Simulation summary

LiAsTe<sub>2</sub> in No. 9 was studied in r²SCAN+rVV10, where its nearest-neighbour bond length d(As–Te) equals 2.56 Å and its nearest-neighbour bond length d(Li–Te) equals 2.91 Å.
Experiment gives VO2 (P21/c) a refractive index of 2.51 (at 630 nm) and an electronic permittivity of 12 (295 K, infrared micro-transmission). Within r²SCAN+U shifted to the HSE06 gap, vanadium dioxide in No. 15 is found to have a n<sub>∞</sub> of 2.41, an ε<sub>∞</sub> of 5.82, a refractive index n (λ = 589 nm) of 2.64, a Δn(λ → ∞) of 0.123, a Δn(589 nm) of 0.196 and a direct absorption edge (α = 1 μm⁻¹) of 2.48 eV.